compound; symmetry; system; observed; method; remark; result
BNi₄P; #123; -; -; r2SCAN; -; "unit-cell parameter a 3.500 Å; c lattice constant 5.143 Å; ρ_calc 7.288 g/cc; mean distance to the closest neighbouring atom 2.140 Å"
beta-platinum dioxide; #58; uniaxially strained by -3% along [001]; -; WC; -; computed lowest direct bandgap 0.967 eV
Al₃AsBi₄In₂; #160; at the lattice parameters of In₂Al₃AsSb₄; -; LDA; -; density of electronic states g(E) within roughly 0.2 eV on either side of the Fermi level 0.085 states/eV per atom
Pt₂S₃Se₃Zr; #8; -; -; HSE06+D3(BJ); -; computed band gap 1.14 eV
LaCuGa2Al; Imm2; -; -; PBEsol; -; "density of electronic states g(E) within roughly 0.2 eV on either side of the Fermi level 0.272 states/eV per atom; shear modulus (VRH average) 53.87 GPa; Young's modulus (Voigt–Reuss–Hill average) 134.7 GPa; directionally averaged bare plasma frequency 4.317 eV; bulk resistivity × MFP, directional mean 18.93 10⁻¹⁶ Ω m²; Poisson's ratio from the Hill-averaged bulk and shear moduli 0.250"
BCaIr; #187; -; -; r²SCAN+rVV10; -; "density of electronic states g(E) within roughly 0.2 eV on either side of the Fermi level 0.333 states/eV per atom; Fermi-surface average of vF 5.768 10⁵ m/s"
ordered MgS₀.₅Te₀.₅; #156; -; -; PBEsol; -; lowest q = 0 optical phonon frequency ν_opt (minus sign if imaginary) 22.68 1/cm
InGa2PAs2; Imm2; -; -; PBEsol; -; "lowest q = 0 optical phonon frequency ν_opt (minus sign if imaginary) 58.56 1/cm; average κL at room temperature 22.19 W/(m·K); Tr(κL)/3 at room temperature with zero isotopic mass variance 22.41 W/(m·K)"
AgZn₃; #139; -; -; PBEsol; -; "density of electronic states g(E) within roughly 0.2 eV on either side of the Fermi level 0.263 states/eV per atom; directionally averaged bare plasma frequency 8.232 eV; basal-plane Drude plasma energy ħω_p 8.593 eV; c-axis unscreened plasma energy 7.456 eV; bulk resistivity × MFP, directional mean 9.175 10⁻¹⁶ Ω m²; basal-plane ρλ 8.924 10⁻¹⁶ Ω m²"
H₂SeSr₂; #164; -; -; HSE06+BSE; -; n_BSE(589 nm) 2.351
I₄Na₃Tl; #65; -; -; LDA; -; "shear modulus (VRH average) 9.24 GPa; Young's modulus (Voigt–Reuss–Hill average) 24.17 GPa; Poisson's ratio from the Hill-averaged bulk and shear moduli 0.308; polycrystalline longitudinal sound velocity 2.603 km/s; vt (polycrystal) 1.371 km/s; Debye temperature from elastic constants 142.3 K"
AgCl₆Na₂Y; #146; at the lattice parameters of KNa₂YCl₆; -; SOGGA11-X; -; computed lowest direct bandgap 7.105 eV
AlSbTeZn; #160; -; -; AFQMC; -; cohesive energy (E_coh) 2.965 eV/atom
ordered Mg₂Sn₀.₅Ge₀.₅O₄; #216; -; -; PBEsol; -; "Poisson's ratio from the Hill-averaged bulk and shear moduli 0.284; polycrystalline longitudinal sound velocity 7.511 km/s; vt (polycrystal) 4.124 km/s; Debye temperature from elastic constants 620.6 K"
Heusler Co₂GaMn; #225; uniaxially strained by +3% along [111]; unstrained Co2GaMn (Fm-3m): saturation moment per atom 1.018 μB (single crystal, 5 K, SQUID magnetometry); PBEsol; -; magnetic moment per atom 1.02 μB/atom
Cd2SnHgS2Te2; Cm; -; -; BEEF-vdW; doubtful: the cell and its end members may not have kept one structure; mixing enthalpy with respect to Cm CdHgSTe and Cm CdSnSTe 28.04 meV per atom